Simulation summary

1. trigonal AlKSiO4 (space group #159), -2% isotropic strain within the (0001) plane: DFT-PBEsol unit-cell parameter a 5.054 Å, length of lattice vector c 8.862 Å, density ρ 2.679 g/cm³, mean NN distance 1.823 Å, min. Al–1NN distance 1.743 Å, largest Al–ligand distance in the first coordination shell 1.746 Å; vs experiment: unstrained AlKSiO4 (P31c): a = 5.157, c = 8.706 Å (diffraction); unstrained AlKSiO4 (orthorhombic): density = 2.6 g/cm³ (293 K)
2. monoclinic Sn2Si3 (space group #8), +1% isotropic strain within the (001) plane: DFT-PBEsol unit-cell parameter a 21.73 Å, b 4.195 Å, length of lattice vector c 5.835 Å, density ρ 4.171 g/cm³, mean NN distance 2.473 Å, min. Sn–1NN distance 2.580 Å
3. trigonal GaIn2P3 (space group #156): DFT-PBE unit-cell parameter a 4.108 Å, length of lattice vector c 10.09 Å, density ρ 4.418 g/cm³, mean NN distance 2.479 Å
4. rhombohedral Bi2Cu2SbNCl2 (space group #160), P = 1.5 GPa: rVV10 unit-cell parameter a 3.471 Å, length of lattice vector c 48.21 Å, density ρ 7.446 g/cm³, mean NN distance 2.508 Å, avg. NN distance at the Sb site (3 neighbors) 2.704 Å
5. Ca2Hg2CSe (space group P-6): DFT-PBE unit-cell parameter a 7.627 Å, length of lattice vector c 8.043 Å, density ρ 7.036 g/cm³, mean NN distance 2.821 Å
6. Bi3InO4Se2 (space group Amm2): DFT-PBEsol unit-cell parameter a 5.398 Å, b 5.399 Å, length of lattice vector c 12.15 Å, density ρ 9.035 g/cm³, mean NN distance 2.429 Å
7. monoclinic Al3SbP2 (space group #9): DFT-PBE unit-cell parameter a 7.018 Å, b 12.18 Å, length of lattice vector c 7.003 Å, density ρ 3.109 g/cm³, mean NN distance 2.431 Å, conventional-cell β 109.2 degrees
8. NbMoS3Se (space group P3m1): PBE+D3(BJ) unit-cell parameter a 3.256 Å, length of lattice vector c 12.07 Å, density ρ 5.455 g/cm³, mean NN distance 2.453 Å, min. Mo–1NN distance 2.409 Å, largest Mo–ligand distance in the first coordination shell 2.532 Å